First-principles data

As measured, unstrained SrH2 (Pnma) has a volume of 14.93 Å³/atom (293 K, diffraction). SevenNet-0 (machine-learned potential) gives cotunnite-type SrH2 (Pnma) ((001)-plane biaxial strain: -1.2%) a volume per atom of 14.7 A^3/atom.